When AlC2Cr2Ta (P6_3/mmc, #194) is calculated with PET-OMat-S (machine-learned potential), the Hill shear modulus is 101.6 GPa, the Young's modulus (Voigt–Reuss–Hill average) is 251.8 GPa, the elastic modulus C11 is 308.2 GPa, the elastic modulus C12 is 80.01 GPa, the elastic modulus C13 is 107.1 GPa and the elastic modulus C33 is 244.0 GPa. When Lu5TiZn6 (Immm) (on the lattice of Y5TiZn6) is calculated with MACE-MPA-0 (machine-learned potential), the Hill shear modulus is 26.55 GPa, the Young's modulus (Voigt–Reuss–Hill average) is 67.56 GPa, the Poisson's ratio (Hill) is 0.272, the isotropic aggregate V_P is 3.173 km/s, the S-wave velocity of the polycrystalline material is 1.775 km/s and the Θ_D (elastic) is 211.2 K. We ran MACE-MPA-0 (machine-learned potential) on vanadium digermanide (VGe2) (Pnma, #62) and found that its Hill shear modulus is 88.95 GPa, its Young's modulus (Voigt–Reuss–Hill average) is 219.9 GPa, its Poisson's ratio (Hill) is 0.236, its isotropic aggregate V_P is 6.015 km/s, its S-wave velocity of the polycrystalline material is 3.535 km/s and its Θ_D (elastic) is 470.4 K. When InTa8 (I4/mmm, #139) is calculated with PET-OMat-S (machine-learned potential) (remark: doubtful: the cell is unstable against strain in DFT), the Hill shear modulus is 56.35 GPa, the Young's modulus (Voigt–Reuss–Hill average) is 152.1 GPa, the elastic modulus C11 is 211.1 GPa, the elastic modulus C12 is 155.1 GPa, the elastic modulus C13 is 139.9 GPa and the elastic modulus C33 is 220.6 GPa. We ran MACE-MPA-0 (machine-learned potential) on BiGeLiTe3 (P3m1, #156) and found that its Hill shear modulus is 12.74 GPa, its Young's modulus (Voigt–Reuss–Hill average) is 33.07 GPa, its elastic modulus C11 is 56.65 GPa, its elastic modulus C12 is 19.64 GPa, its elastic modulus C13 is 15.80 GPa and its elastic modulus C33 is 36.15 GPa. When dry ice (carbon dioxide) is calculated with r2SCAN+rVV10, the Hill shear modulus is 5.95 GPa, the Young's modulus (Voigt–Reuss–Hill average) is 15.44 GPa, the E − E(Cmce) is -8.60 meV per atom and the Poisson's ratio (Hill) is 0.297. When it is measured, the Young's modulus is 13.12 GPa (solid, 80 K) and the Poisson's ratio is 0.26 (80 K). When elpasolite Cs2F6GaK is calculated with DFT (PBEsol), the Hill shear modulus is 18.84 GPa, the Young's modulus (Voigt–Reuss–Hill average) is 48.62 GPa, the elastic modulus C11 is 73.27 GPa, the elastic modulus C12 is 21.43 GPa and the elastic modulus C44 is 15.18 GPa. When Al3As2CuS2 (P-4m2, #115) is calculated with PET-OMat-S (machine-learned potential), the Hill shear modulus is 37.62 GPa, the Young's modulus (Voigt–Reuss–Hill average) is 96.12 GPa, the elastic modulus C11 is 136.2 GPa, the elastic modulus C12 is 28.58 GPa, the elastic modulus C13 is 54.79 GPa and the elastic modulus C33 is 100.2 GPa. When MoPt3Si5 (P3m1, #156) is calculated with PET-OMat-S (machine-learned potential), the Hill shear modulus is 24.07 GPa, the Young's modulus (Voigt–Reuss–Hill average) is 68.57 GPa, the elastic modulus C11 is 181.2 GPa, the elastic modulus C12 is 133.1 GPa, the elastic modulus C13 is 128.0 GPa and the elastic modulus C33 is 225.6 GPa. When CsGd4Rb3S8 (R-3m, #166) (lattice parameters set to CsRb3Gd4Se8 values) is calculated with r2SCAN meta-GGA, the Hill shear modulus is 19.78 GPa, the Young's modulus (Voigt–Reuss–Hill average) is 47.30 GPa, the elastic modulus C11 is 63.30 GPa, the elastic modulus C12 is 13.09 GPa, the elastic modulus C13 is 7.39 GPa and the elastic modulus C33 is 52.30 GPa. We ran PET-OMat-S (machine-learned potential) on Al3As6Ga4N (R3m, #160) and found that its Hill shear modulus is 29.03 GPa, its Young's modulus (Voigt–Reuss–Hill average) is 75.93 GPa, its elastic modulus C11 is 99.06 GPa, its elastic modulus C12 is 59.50 GPa, its elastic modulus C13 is 32.90 GPa and its elastic modulus C33 is 144.9 GPa. We ran MACE-MPA-0 (machine-learned potential) on CHfInNb (P-3m1, #164) and found that its Hill shear modulus is 87.70 GPa, its Young's modulus (Voigt–Reuss–Hill average) is 220.9 GPa, its elastic modulus C11 is 276.4 GPa, its elastic modulus C12 is 99.29 GPa, its elastic modulus C13 is 90.71 GPa and its elastic modulus C33 is 263.7 GPa. We ran PET-OMat-S (machine-learned potential) on Ge4Ni6Pt (P3m1, #156) and found that its Hill shear modulus is 27.89 GPa, its Young's modulus (Voigt–Reuss–Hill average) is 78.90 GPa, its elastic modulus C11 is 218.6 GPa, its elastic modulus C12 is 159.6 GPa, its elastic modulus C13 is 127.8 GPa and its elastic modulus C33 is 158.5 GPa. We ran PET-OMat-S (machine-learned potential) on Co5CuAl4 (P4/mmm) and found that its Hill shear modulus is 99.00 GPa, its Young's modulus (Voigt–Reuss–Hill average) is 249.6 GPa, its elastic modulus C11 is 250.5 GPa, its elastic modulus C12 is 137.7 GPa, its elastic modulus C13 is 132.2 GPa and its elastic modulus C33 is 260.3 GPa. When AuNi2Ta2 (P4/mbm, #127) is calculated with EAM (force field), the Hill shear modulus is 69.28 GPa, the Young's modulus (Voigt–Reuss–Hill average) is 187.8 GPa, the elastic modulus C11 is 304.6 GPa, the elastic modulus C12 is 169.8 GPa, the elastic modulus C13 is 188.1 GPa and the elastic modulus C33 is 252.6 GPa. When ordered In0.75Ga0.25Sb (I2_12_12_1, #24) is calculated with PET-OMat-S (machine-learned potential), the Hill shear modulus is 19.31 GPa, the Young's modulus (Voigt–Reuss–Hill average) is 49.57 GPa, the max. Γ phonon freq. (computed cell) is 190.0 cm⁻¹, the total-energy difference E − E(ordered P-4m2) is -2.834 meV per atom, the Poisson's ratio (Hill) is 0.284 and the Vickers hardness H_V from an empirical formula is 2.916 GPa. When ScTi2AsO6 (R3) is calculated with SevenNet-l3i5 (machine-learned potential), the Hill shear modulus is 37.75 GPa, the Young's modulus (Voigt–Reuss–Hill average) is 100.2 GPa, the elastic modulus C11 is 175.4 GPa, the elastic modulus C12 is 97.88 GPa, the elastic modulus C13 is 60.31 GPa and the elastic modulus C33 is 117.2 GPa. When GeRh2SiSr (Cm, #8) is calculated with MACE-MPA-0 (machine-learned potential), the Hill shear modulus is 47.75 GPa, the Young's modulus (Voigt–Reuss–Hill average) is 118.8 GPa, the max. Γ phonon freq. (computed cell) is 322.0 cm⁻¹, the total-energy difference E − E(ordered I4mm) is -3.455 meV per atom, the Poisson's ratio (Hill) is 0.243 and the isotropic aggregate V_P is 4.530 km/s. We ran MACE-MPA-0 (machine-learned potential) on Br6Cs2Np (Fm-3m, #225) (remark: not the ground state) and found that its Hill shear modulus is 6.28 GPa, its Young's modulus (Voigt–Reuss–Hill average) is 15.66 GPa, its elastic modulus C11 is 19.76 GPa, its elastic modulus C12 is 5.62 GPa, its elastic modulus C44 is 5.79 GPa and its Poisson's ratio (Hill) is 0.247. When H6LiMnRb2 (P-3m1, #164) is calculated with PET-OMat-S (machine-learned potential), the Hill shear modulus is 8.15 GPa, the Young's modulus (Voigt–Reuss–Hill average) is 20.63 GPa, the elastic modulus C11 is 41.49 GPa, the elastic modulus C12 is 10.51 GPa, the elastic modulus C13 is -2.64 GPa and the elastic modulus C33 is 40.41 GPa. When barium zirconium oxide (BaZrO3) (Pm-3m, #221) (lattice parameters set to BaNpO3 values) is calculated with SevenNet-l3i5 (machine-learned potential), the Hill shear modulus is 64.98 GPa, the Young's modulus (Voigt–Reuss–Hill average) is 157.9 GPa, the elastic modulus C11 is 170.0 GPa, the elastic modulus C12 is 53.59 GPa, the elastic modulus C44 is 69.94 GPa and the Poisson's ratio (Hill) is 0.215. Experiment gives unstrained BaZrO3 (Pm-3m) a shear modulus of 97.2 GPa (polycrystal, 96% dense, 298 K), a Young's modulus of 240.5 GPa (polycrystal, 96% dense, 298 K) and a Poisson's ratio of 0.237 (polycrystal, 96% dense, 298 K). When La2CuN3 (Immm) is calculated with MACE-MPA-0 (machine-learned potential), the Hill shear modulus is 52.15 GPa, the Young's modulus (Voigt–Reuss–Hill average) is 138.5 GPa, the Poisson's ratio (Hill) is 0.328, the isotropic aggregate V_P is 5.390 km/s, the S-wave velocity of the polycrystalline material is 2.727 km/s and the Θ_D (elastic) is 368.0 K. We ran PET-OMAD-S (machine-learned potential) on AlPd2Ti (P6_3/mmc, #194) and found that its Hill shear modulus is 48.78 GPa, its Young's modulus (Voigt–Reuss–Hill average) is 132.5 GPa, its elastic modulus C11 is 241.4 GPa, its elastic modulus C12 is 117.9 GPa, its elastic modulus C13 is 104.5 GPa and its elastic modulus C33 is 269.1 GPa. We ran PET-OMAD-S (machine-learned potential) on LiNOV (Pmmn, #59) and found that its Hill shear modulus is 119.3 GPa, its Young's modulus (Voigt–Reuss–Hill average) is 289.3 GPa, its Poisson's ratio (Hill) is 0.213, its isotropic aggregate V_P is 8.557 km/s, its S-wave velocity of the polycrystalline material is 5.170 km/s and its Θ_D (elastic) is 844.7 K. We ran MACE-MPA-0 (machine-learned potential) on Ag4Au4Si (I4/mmm, #139) (remark: doubtful: it relaxed to a cell whose proportions differ from the given one's by over 8%) and found that its Hill shear modulus is 15.32 GPa, its Young's modulus (Voigt–Reuss–Hill average) is 43.77 GPa, its elastic modulus C11 is 115.7 GPa, its elastic modulus C12 is 87.70 GPa, its elastic modulus C13 is 100.1 GPa and its elastic modulus C33 is 107.5 GPa. When Mn7Sn (I4/mmm, #139) is calculated with MACE-MPA-0 (machine-learned potential) (remark: not the ground state), the Hill shear modulus is 65.73 GPa, the Young's modulus (Voigt–Reuss–Hill average) is 166.0 GPa, the elastic modulus C11 is 205.4 GPa, the elastic modulus C12 is 77.46 GPa, the elastic modulus C13 is 94.07 GPa and the elastic modulus C33 is 128.3 GPa. We ran PET-OMat-S (machine-learned potential) on Rb3SeTaTe3 (R3m, #160) and found that its Hill shear modulus is 4.52 GPa, its Young's modulus (Voigt–Reuss–Hill average) is 11.89 GPa, its elastic modulus C11 is 16.30 GPa, its elastic modulus C12 is 6.70 GPa, its elastic modulus C13 is 7.98 GPa and its elastic modulus C33 is 20.06 GPa. We ran MACE-MPA-0 (machine-learned potential) on GaO3Y (R3c, #161) and found that its Hill shear modulus is 61.40 GPa, its Young's modulus (Voigt–Reuss–Hill average) is 157.7 GPa, its elastic modulus C11 is 278.5 GPa, its elastic modulus C12 is 140.1 GPa, its elastic modulus C13 is 67.87 GPa and its elastic modulus C33 is 121.3 GPa. We ran MACE-MPA-0 (machine-learned potential) on Co2NiSi5Zr (P3m1, #156) and found that its Hill shear modulus is 53.16 GPa, its Young's modulus (Voigt–Reuss–Hill average) is 143.8 GPa, its elastic modulus C11 is 238.5 GPa, its elastic modulus C12 is 118.0 GPa, its elastic modulus C13 is 130.6 GPa and its elastic modulus C33 is 223.9 GPa. When C2Hf3ScSe2 (P3m1, #156) is calculated with MACE-MPA-0 (machine-learned potential), the Hill shear modulus is 98.90 GPa, the Young's modulus (Voigt–Reuss–Hill average) is 245.3 GPa, the elastic modulus C11 is 301.1 GPa, the elastic modulus C12 is 93.23 GPa, the elastic modulus C13 is 94.13 GPa and the elastic modulus C33 is 255.4 GPa. When TaAg3Al2 (P63/mmc) is calculated with PET-OMAD-S (machine-learned potential), the Hill shear modulus is 38.77 GPa, the Young's modulus (Voigt–Reuss–Hill average) is 105.4 GPa, the elastic modulus C11 is 201.0 GPa, the elastic modulus C12 is 119.0 GPa, the elastic modulus C13 is 75.01 GPa and the elastic modulus C33 is 192.5 GPa. We ran PET-MAD-S 1.6 (machine-learned potential) on Al3Ru4Ta (Cmmm, #65) and found that its Hill shear modulus is 115.3 GPa, its Young's modulus (Voigt–Reuss–Hill average) is 291.0 GPa, its Poisson's ratio (Hill) is 0.262, its isotropic aggregate V_P is 6.001 km/s, its S-wave velocity of the polycrystalline material is 3.408 km/s and its Θ_D (elastic) is 468.9 K.